## Co5Cu3 (P-6m2), +2.4% biaxial strain in the (0001) plane
EAM (force field) results
E_strained − E_unstrained: 11.58 meV atom⁻¹
avg. in-plane stress (+ = tension): 6.250 GPa

## Ge1 Si1 (Ama2)
GFN1-xTB (tight binding) results
remark: without LO-TO splitting
highest optical phonon frequency at Γ: 430 cm-1
experiment: Si0.5Ge0.5 (diamond-type random alloy, Fd-3m): highest zone-centre phonon 490 cm⁻¹ (film, 300 K, Raman scattering)

## Ge1 O6 Si1 Ti1 (P2)
r2SCAN results
effective mass of electrons: 3.22 m_e

## S2 Se2 Sn1 Ti1 (P2/m), (100) in-plane biaxial strain of -3%
optB88-vdW results
volume: 22.8 Å³ per atom